Calculated properties

When the (11-20) surface of BaAlSi in P-6m2 (t_film = 4.3 Å) is calculated with DFT (r2SCAN), the work function is 3.03 eV.
When the (001) surface of rock-salt hafnium(III) nitride (t_film = 9.1 Å) is calculated with DFT (PBEsol), the surface energy is 1.80 J/m².
When the neutral point defect V_{N} (next to 6 Ti) in ZrTi2N3 in P-3m1 (supercell of 24 atoms) is calculated with DFT (PBE), the mean outward shift of the defect site's first shell of neighbours is 0.073 Å and the largest shift of a host atom is 0.074 Å.
When Ba2SrZrTi2O9 in P-3m1 is calculated with rigid-ion Morse (force field) (remark: doubtful: the cell and its end members may not have kept one structure), the energy of mixing from Ba3ZrTi2O9 and Sr3ZrTi2O9 in the P-3m1 structure is 0.478 meV/atom.
When a nanosheet of WMoS2Se2 in Cm (1-layer) is calculated with r2SCAN+D3(BJ), the calculated band gap is 1.63 eV. Measurements on WMoS2Se2 (alloy, P63/mmc) find an optical gap of 1.74 eV (nanostructure, UV-Vis absorbance).
When CrAu4 in I4/m is calculated with DFT (PBE), the net moment is 0.77 μB per atom.
When MnSbSe2I in C2/m is calculated with DFT (PBEsol), the mean distance from Sb to its 5 nearest neighbours is 2.858 Å.
When MnV3Al2B4 in Cm is calculated with DFT (r2SCAN), the density of states within about 0.4 eV of the Fermi level is 0.666 states/eV per atom and the energy of mixing from Mn2AlB2 and V2AlB2 in the Cmmm structure is 22.66 meV/atom.
We ran DFT (PBEsol) on Sc6Ga2AlInN10 in Amm2 and found that its volume is 10.8 Å³ per atom.
We ran DFT (PBE) on Cd4Se3S in Pm-3m and found that its energy of formation is -0.47 eV per atom.
We ran PBE+D3(BJ) on a nanosheet of PtSTe in P63mc (thickness of 3 layers) and found that its mean distance to the nearest neighbour is 2.553 Å, its height between the outermost atoms is 13.93 Å and its mean spacing of the layers is 5.449 Å.
We ran WC on the (001) surface of B1 niobium(IV) carbide (t_film = 11.1 Å) (remark: doubtful: it includes the strain energy of another functional's geometry) and found that its surface energy is 1.69 J/m². In experiments on NbC (Fm-3m), the mean surface energy is 2.35 J/m².
When the (001) surface of Ni3Sn2Sb2 in C2/m (t_film = 15.1 Å) is calculated with DFT (PBE), the calculated band gap is 0.00 eV.
We ran DFT (PBE) on Cd5S4Se in R3m and found that its calculated smallest direct gap is 0.671 eV.
We ran PET-OMat-S (machine-learned potential) on the (100) surface of D0a Cu3Al (t_film = 6.4 Å) and found that its surface energy is 1.36 J/m².
We ran rev-vdW-DF2 on BiVC2 in P3m1 and found that its density of states within about 0.2 eV of the Fermi level is 0.503 states/eV per atom.